Formula	Space group	Case	Functional	Remark	Result	observed
Fe2(HPO3)3	P63/m	at 600 K	r²SCAN+U	-	four-phonon scattering as a percentage of all scattering of heat-carrying phonons 17; percentage contribution of tunneling to thermal conductivity 21	-
SrYMnS₄	P1̄	-	r2SCAN meta-GGA	-	calculated E_g 1.07 eV	-
LiPb(CO3)2	R-3	-	r²SCAN shifted to the HSE06 gap	-	ordinary refractive index at 589 nm 1.75; refractive index n_c at 589 nm 2.03	-
Ca₂LaNbO₆	R3	F_O, site 9b at 0.07 0.67 0.28, in the growth that favours it most	r²SCAN with HSE06 band edges	further charges may be stable	formation energy ΔE_f with the Fermi level at the center of the bandgap -0.63 eV	-
Sc₃IrZn₈	R3m	-	r2SCAN meta-GGA	-	EFG V_zz (Ir) 1.33 ×10²¹ V/m²; electric field gradient asymmetry η at the iridium nucleus 0.00; Ir NQCC (absolute value) 26.3 MHz; position of the highest-frequency peak in the iridium NQR spectrum 13.2 MHz	-
dolomite (CaMg(CO₃)₂)	-	Caᵢ, in the growth that favours it most	r²SCAN with HSE06 band edges	further charges may be stable	defect formation energy at the valence band maximum (q = +2) -2.08 eV; defect formation energy at the valence band maximum (q = +1) 1.71 eV; defect formation energy at the valence band maximum (q = 0) 6.06 eV	-
Pt₂MnGe	Cmcm	-	r2SCAN meta-GGA	-	EFG V_zz (Pt) 13.3 ×10²¹ V/m²; electric field gradient asymmetry η at the platinum nucleus 0.50	-
Mn₂CoInC	P4/mmm	-	r²SCAN+SOC	-	orbital magnetic moment of manganese with spins along c 0.012 μ_B; orbital magnetic moment of carbon with spins along c -0.002 μ_B; orbital contribution to the Mn magnetic moment with spins oriented along the a axis 0.015 μ_B	-
Fe₂MnGa	P4/mmm	-	r²SCAN+SOC	-	magnetocrystalline anisotropy constant -0.71 MJ/m³; magnetocrystalline anisotropy energy -0.075 meV per magnetic atom	-
I-42d SiO2(100) on Imma Zn2SnO4(010) [spinel (110)]	-	-	r²SCAN+rVV10	-	ideal work of separation 1.88 J/m²; interface dipole potential step ΔV 1.62 eV	-
Sr₆Rh₅O₁₅	R32	-	r²SCAN shifted to the HSE06 gap	-	index of refraction at 589 nm 2.51	-
NiPd₂Pt	P4/mmm	-	r2SCAN meta-GGA	-	EFG V_zz (Pt) -2.07 ×10²¹ V/m²; electric field gradient asymmetry η at the platinum nucleus 0.00	-
GaAl(PO₄)₂	C2	at 300 K	r2SCAN meta-GGA	-	a-axis lattice thermal conductivity of a single 100 nm grain 3.4 W/(m·K); grain-interior phonon thermal conductivity parallel to b at 100 nm grain size 3.5 W/(m·K); κ_L along c in a single 100 nm grain 4.9 W/(m·K)	-
CeCoF6	R-3m	-	HSE06 hybrid DFT	-	calculated direct band gap 2.07 eV	-
Ga₂S₃	R3̄m	-	HSE06+SOC	-	undoped conductivity σ divided by scattering time τ at 600 K 0.0011 ×10¹⁸ per Ω m s; undoped conductivity σ divided by scattering time τ at 900 K 0.052 ×10¹⁸ per Ω m s	-
Ti₂WFe	P4/mmm	-	r²SCAN+SOC	-	magnetocrystalline anisotropy constant 1.13 MJ/m³; magnetocrystalline anisotropy energy 0.42 meV per magnetic atom	-
γ-TiAl	-	-	r²SCAN0	-	E_f -0.56 eV atom⁻¹	formation enthalpy = -72.7 kJ/mol, or -0.377 eV per atom
Y₂Ti₂Ge₂N	I4/mmm	-	r2SCAN meta-GGA	metallic, and in good metals electrons carry most of the heat	B/G 1.53; transverse speed of sound 3.58 km/s; average acoustic velocity 3.97 km/s; Debye temperature θ_D 449 K; minimum lattice contribution to the thermal conductivity 1.1 W/(m·K)	-
InS	P6̄m2	free holes	r²SCAN+SOC	-	300 K Seebeck coefficient when doped to 1e+21 carriers per cubic centimeter 29 μV/K	-
MgSnO₃	R3c	Snᵢ, in the growth that favours it most	r²SCAN with HSE06 band edges	further charges may be stable	formation energy ΔE_f with the Fermi level at the center of the bandgap -0.06 eV	-
Pd₆Ag₅Au	Cmmm	Mössbauer signal from 197Au nuclei	r2SCAN meta-GGA	-	QS(Au) -0.47 mm/s; EFG V_zz (Au) -4.41 ×10²¹ V/m²; electric field gradient asymmetry η at the gold nucleus 0.13	-
NaLa(CO₃)₂	Pmc2₁	-	GW (G0W0 from r²SCAN)	-	calculated direct band gap 8.10 eV; calculated electronic band gap E_g with SOC included 7.97 eV; calculated direct band gap with SOC 8.09 eV	-
SnSb	I4mm	-	r²SCAN+rVV10	-	visible light transmittance of a 10 nm film 12 %	-
ZnMnN	R3m	-	r²SCAN+SOC	-	μ_orb of Mn (spins ∥ [1 0.50 −0.66]) -0.004 μ_B; orbital magnetic moment of manganese with spins along the b axis 0.001 μ_B	-
K₂AuPO₄	P2₁/m	at 300 K	r2SCAN meta-GGA	-	median heat-carrier lifetime 7.8 ps	-
M-Nb₂O₅	-	V_O, site 16l at 0.07 0.21 0, in the growth that favours it most	r²SCAN with HSE06 band edges	further charges may be stable; By its imaginary polar vibration the perfect crystal would distort at 0 K, and these numbers are for the undistorted form	formation energy ΔE_f with the Fermi level at the center of the bandgap -1.02 eV	-
Sn₄TeS₃	Pm	-	HSE06+SOC	-	undoped Seebeck coefficient at 300 K 123 μV/K; undoped Seebeck coefficient at 900 K 34 μV/K	-
Bi2Se2S	R-3m	holes	HSE06+SOC	-	largest ratio of power factor to scattering time at 600 K 37 ×10¹⁰ W/(m K² s); largest ratio of power factor to scattering time at 900 K 63 ×10¹⁰ W/(m K² s)	-
BaIrTeO₆	P312	-	r2SCAN meta-GGA	-	absolute value of the spin moment μ_S at the Ir site (SOC included) 0.32 μ_B; total spin magnetic moment with spin-orbit coupling 0.49 μB per formula unit	-
CaRu₂	P6₃/mmc	-	r²SCAN+SOC	-	magnetocrystalline anisotropy constant 1.31 MJ/m³; magnetocrystalline anisotropy energy 0.22 meV per magnetic atom; magnetocrystalline anisotropy field μ₀H_A 16 T; magnetic hardness parameter κ 6.37; upper limit of the energy product 8 kJ/m³	-
WFe₂Ir	P4/mmm	-	r2SCAN meta-GGA	-	Ir NQCC (absolute value) 218 MHz; position of the highest-frequency peak in the iridium NQR spectrum 109 MHz	-
PdPt2F9	C2	-	r2SCAN meta-GGA	-	magnetization 0.071 T	-